First-principles data

AgCo, (112̄0)-cut slab, ~8 Å thick, outermost Ag replaced by Cu by DFT (PBEsol) -> total magnetic moment per atom 0.83 μB/atom
Ta₂HfC₃ (Immm), (001)-oriented surface, film thickness 9.6 Å by r2SCAN+rVV10 (remark: doubtful: it includes the strain energy of another functional's geometry) -> E_surf 4.18 J/m²
Ag (metallic silver), (001)-oriented surface, film thickness 12.2 Å by EAM (force field) -> E_surf 0.98 J/m² [measured: Ag (Fm-3m): mean surface energy = 1.14 J/m²]
HfBaN₂ (R3m), (112̄0)-oriented surface, film thickness 7.3 Å by optB88-vdW -> calculated band-gap energy 0.52 eV [measured: bulk HfBaN2 (P4/nmm): band gap = 2.17 eV (polycrystal, optical absorption edge)]